YbPdTl (P-62m): theory against experiment

Volume
- calculated, r²SCAN: 22.35 Å³/atom
- lab: 22.35 Å³/atom (diffraction)